Simulation summary

crystal	space group	system	measured	method	remark	result
In5AlNAs5	Pm	-	-	PBE	doubtful: it includes the strain energy of another functional's geometry	heat of formation -0.11 eV/atom
CuSb2GaTe5	P3m1	-	-	rSCAN	-	mean density of states in a window of roughly ±0.2 eV centred on EF 0.239 states/eV per atom
Zr5S9Se	P3m1	-	-	MACE-MPA-0+D3(BJ) (machine-learned potential)	-	min. optical phonon freq. at Γ (imag. as negative) 12.99 cm^-1
Ca4AsSbO	I4mm	-	-	PBEsol	-	heat of formation -1.72 eV/atom
InGaPSb	Pmm2	-	-	PBE	-	heat of formation -0.15 eV/atom
GaBP2	P3m1	+1% biaxial strain in the (0001) plane	-	PBEsol	without LO-TO splitting	highest Γ-point phonon frequency 704 cm^-1
CrFePtAu intermetallic	Pmm2	-	-	rSCAN	-	net spin moment 0.00 μ_B/atom
lead nickel tin sulfide (PbNi3SnS2)	R-3m	biaxially strained by +2.4% in the (0001) plane	-	LDA	-	calculated energy band gap 0.00 eV
CeLaZn4	Imm2	+0.75% biaxial strain in the (001) plane	-	PBEsol	-	V/N 20.5 A^3/atom
AlGa3P3Sb	P3m1	biaxially strained by +3% in the (10-10) plane	-	GFN1-xTB (tight binding)	-	strain energy 16.28 meV atom⁻¹; half-trace of the in-plane stress tensor (compression negative) 3.644 GPa
SiCl3	C2/m	-	-	r2SCAN+D3(BJ)	-	V/N 28.3 A^3/atom
Ag11CuSn4 intermetallic	Amm2	-	-	PET-OMat-S (machine-learned potential)	-	bulk modulus K 73 GPa
WTiS3Se	P3m1	-	-	GFN1-xTB (tight binding)	-	mean density of states in a window of roughly ±0.2 eV centred on EF 0.331 states/eV per atom; arithmetic mean of the Voigt and Reuss shear moduli 21.92 GPa; VRH-averaged elastic modulus E 58.57 GPa; elastic stiffness constant C11 161.1 GPa; elastic stiffness constant C12 41.24 GPa; elastic stiffness constant C13 16.80 GPa
zirconium titanium silicide (ZrTiSi4)	Amm2	-	-	PBE	-	V/N 15.7 A^3/atom
Sn6SSe2Te3	C2/m	same cell size and shape as Ge6SSe2Te3	-	PBEsol	-	average distance from each atom to its closest neighbor 2.781 Å; ⟨dNN⟩ (Sn site, 6-fold coordination) 2.853 Å
antiperovskite RhFe3N	-	biaxially strained by +1% in the (001) plane	-	PBE	-	calculated energy band gap 0.00 eV
cubic VC	-	-	volume = 9.14 Å³/atom (diffraction)	GFN1-xTB (tight binding)	-	V/N 8.8 A^3/atom
cubic perovskite TiSrO3	-	uniaxial [001] strain of +2%	unstrained TiSrO3 (cubic perovskite, Pm-3m): highest zone-centre phonon = 546.1 cm⁻¹ (single crystal, 300 K, FTIR reflectivity)	PBE	without LO-TO splitting	highest Γ-point phonon frequency 510 cm^-1
hafnium titanium boride (HfTiB2)	Pmn2_1	-	-	PET-OMAD-S (machine-learned potential)	-	V/N 11.6 A^3/atom
vanadium selenide (VSe2)	-	2D form	-	PBEsol	-	mean density of states in a window of roughly ±0.2 eV centred on EF 0.643 states/eV per atom; DOS spin polarization near EF -16.98 %; largest local spin magnetic moment μ_spin 0.369 μB
Mn3PtN	P-4m2	-3.6% biaxial strain in the (001) plane	unstrained Mn3PtN (Pm-3m): volume = 12.53 Å³/atom (diffraction)	PBEsol	-	V/N 10.8 A^3/atom
CaGe2	R-3m	on the lattice of CaSi2	-	PBE+D3(BJ)	-	calculated energy band gap 0.00 eV
lead fluoride (PbF2)	Fm-3m	-	-	vdW-DF	doubtful	harmonic mean of the directional hole effective masses 2.696 m0
Ge3Si3N8	R3	+4.5% shear strain between [0001] and [11-20]	-	AM05	-	CBM effective mass 0.40 m0